With GGA-PBEsol, we obtain for BaSnBiTaO6 (space group Cm) an ε_s of 38.7.

Calculations on SrCaPt3Zn (space group R3m) with HSE12s yield an average DOS within approximately ±0.4 eV of the Fermi level of 0.274 states/eV per atom and a maximum phonon frequency at Γ (simulation cell) of 218.8 1/cm.

Calculations on the Ba-Cu compound BaCu2 (space group Fd-3m) with WC yield an average DOS within approximately ±0.2 eV of the Fermi level of 0.358 states/eV per atom.

With GGA-PBEsol, we obtain for barium manganese gallium germanide (BaMnGa2Ge) (space group P4/mmm) a mean atomic volume of 20.3 Å³/atom.

With r²SCAN+SOC, we obtain for the Mg-Zr-Rh compound MgZrRh (space group P4/nmm) an average DOS within approximately ±0.2 eV of the Fermi level of 0.509 states/eV per atom.

Calculations on magnesium metasilicate (MgSiO3) (space group Pmma) with rev-vdW-DF2 yield a frequency of the lowest Γ-point optical mode (negative values denote imaginary frequencies) of -111.9 1/cm.

With r2SCAN meta-GGA, we obtain for V4GaAlN2 (space group P-6m2) a ρ_ab (phonon-limited, 300 K) of 23.14 μΩ cm, a 300 K lattice-scattering resistivity along c of 62.59 μΩ cm, an electron-phonon coupling strength λ of 0.520 and an electronic mean free path ℓ at 300 K of 4.230 nm.

Calculations on the Ru-Rh-Ga compound RuRhGa2 (space group P4/mmm) with r2SCAN meta-GGA yield an ab-plane ρ × λ of 11.86 10⁻¹⁶ Ω m² and a product of resistivity and electron mean free path along the c direction of 11.82 10⁻¹⁶ Ω m².

With PET-OMat-S (machine-learned potential), we obtain for calcium lanthanum silver sulfide (CaLaAgS3) (space group P21/m) a frequency of the lowest Γ-point optical mode (negative values denote imaginary frequencies) of 52.01 1/cm, an average lattice thermal conductivity at 300 K of 1.311 W/m·K and a mean κ_lat of the monoisotopic crystal at T = 300 K of 1.314 W/m·K.

Calculations on zinc(II) selenide (ZnSe) (space group P3m1) (+2% biaxial strain in the (0001) plane) with HSE06 hybrid DFT yield a computed bandgap energy of 2.25 eV. Experimentally, unstrained ZnSe (cubic, F-43m) has a band gap of 2.67 eV (300 K).

With GGA-PBEsol, we obtain for Li2HgSnSeTe3 (space group Cm) (+1.6% uniaxial strain along [010]) a strain energy of 0.899 meV/atom and a uniaxial stress (tension positive) of 0.594 GPa.

Calculations on TaNbCSe2 (space group C2/m) with r²SCAN+D3(BJ) yield an average bond length from Nb to its 3 closest atoms of 2.240 angstrom and an average bond length from Ta to its 3 closest atoms of 2.236 angstrom.

Calculations on the La-Zn-Al compound LaZnAl (space group Imma) with r2SCAN meta-GGA yield an average DOS within approximately ±0.2 eV of the Fermi level of 0.544 states/eV per atom, a free-carrier plasma energy averaged over all directions of 4.675 eV and a bulk resistivity × MFP, directional mean of 13.91 10⁻¹⁶ Ω m².

Calculations on AgTlGeSe4 (space group I-4) (on the lattice of AgInGeSe4) with r2SCAN meta-GGA yield a frequency of the lowest Γ-point optical mode (negative values denote imaginary frequencies) of 41.84 1/cm.

Calculations on InB3Sb2As2 (space group Amm2) (-3% biaxial strain in the (001) plane) with MACE-MPA-0 (machine-learned potential) yield a frequency of the lowest Γ-point optical mode (negative values denote imaginary frequencies) of 42.48 1/cm.

Calculations on calcium manganese rhodium phosphide (CaMnRhP2) (space group I-4m2) (+1% uniaxial strain along [100], other dimensions held) with MACE-MPA-0 (machine-learned potential) (remark: without LO-TO splitting) yield a highest optical phonon frequency at Γ of 319 1/cm.

Calculations on magnesium lead sulfide (Mg2PbS3) (space group P-3m1) (+2% biaxial strain in the (0001) plane) with r2SCAN meta-GGA yield a unit-cell edge length a of 3.904 angstrom, a cell parameter along the c axis of 9.531 angstrom, a crystal density of 4.646 g/cm³, an avg. NN distance r_NN of 2.707 angstrom, a shortest S–neighbor distance in the first coordination shell of 2.651 angstrom and a maximum distance from S to its first-shell neighbors of 2.955 angstrom.

With SevenNet-0 (machine-learned potential), we obtain for Cs2K2ZnBi2 (space group R-3m) (remark: without LO-TO splitting) a highest optical phonon frequency at Γ of 215 1/cm.

Calculations on zinc silicide (Zn4Si) (space group Im-3m) (on the lattice of Au4Si) with HISS yield a computed bandgap energy of 0.00 eV.

With r²SCAN+rVV10, we obtain for the Ta-Mo-W compound TaMoW3 (space group I4mm) a mean atomic volume of 16.1 Å³/atom.

Calculations on rubidium copper iodide (Rb3CuI2) (space group Immm) (+0.5% biaxial strain in the (001) plane) with DD-RSH-CAM yield a computed lowest direct bandgap of 3.811 eV.

Calculations on fluorite-type PtGa2 (space group Fm-3m) (+2% uniaxial strain along [001], other dimensions held) with r2SCAN meta-GGA yield an electron-phonon resistivity at 300 K of 11.4 μΩ cm. Measurements on unstrained PtGa2 (Fm-3m) find a resistivity of 19.05 μΩ cm (single crystal, 293 K, four-probe).

With r2SCAN meta-GGA, we obtain for LuMoO4Br (space group P-1) a frequency of the lowest Γ-point optical mode (negative values denote imaginary frequencies) of 49.68 1/cm.

With rev-vdW-DF2, we obtain for K2CdSiSe4 (space group I-4) an electron effective mass of 0.26 m_0.

With HSEsol, we obtain for RbCuO (space group I4/mmm) a computed lowest direct bandgap of 2.687 eV.

Calculations on chromium mononitride (CrN) (space group P-62m) with GGA-PBEsol yield a mean atomic volume of 8.6 Å³/atom. As measured, CrN (Fm-3m) has a volume of 8.92 Å³/atom (diffraction).

With rSCAN, we obtain for tin silicide (SnSi7) (space group P-4m2) (-1.2% biaxial strain in the (001) plane) a computed bandgap energy of 0.39 eV.

Calculations on Sr4Br3Cl5 (space group Pm) (+1.8% shear strain between [100] and [010]) with r2SCAN meta-GGA (remark: without LO-TO splitting) yield a highest optical phonon frequency at Γ of 203 1/cm.

Calculations on NaAlO2 (space group P41212) with GGA-PBEsol yield a computed bandgap energy of 3.63 eV.

Calculations on β-tellurium trioxide with r²SCAN+D3(BJ) yield a mean atomic volume of 11.3 Å³/atom. In the lab, it shows a volume of 11.35 Å³/atom (diffraction).

With PET-OMat-S+D3(BJ) (machine-learned potential), we obtain for SbGaSSe2 (space group R3m) a G_VRH of 14.97 GPa, a Young's modulus E in the Hill approximation of 39.21 GPa, a single-crystal elastic constant C11 of 72.90 GPa, a single-crystal elastic constant C12 of 26.79 GPa, a single-crystal elastic constant C13 of 17.48 GPa and a single-crystal elastic constant C33 of 48.71 GPa.

Calculations on PdGeS4 (space group P2/m) (at 2 GPa) with optPBE-vdW yield a mean atomic volume of 19.5 Å³/atom.